First-principles data

trigonal ScMgTlCl6 [P312] | DFT-LDA | volume: 26.0 Å³ per atom
hexagonal Hf3La [P-6m2] | HSE | volume: 25.5 Å³ per atom
In2Ga3As2Sb3 [R3m], +1% biaxial strain in the (10-10) plane | GAM | volume: 31.9 Å³ per atom
La2CuGa [Pmm2] | mBEEF | volume: 23.9 Å³ per atom
monoclinic Cd4K2Cs2As3P [Cm] | GGA-PBEsol | volume: 31.0 Å³ per atom
rock salt lead(II) selenide [Fm-3m], -1% biaxial strain in the (110) plane | GFN1-xTB (tight binding) | volume: 25.7 Å³ per atom; vs expt.: unstrained PbSe (Fm-3m): volume = 28.71 Å³/atom (diffraction)
double perovskite TaScBa2O6 | r²SCAN | volume: 14.0 Å³ per atom
Sr2SCl2 [R-3m] | HSE06+D3 | volume: 30.3 Å³ per atom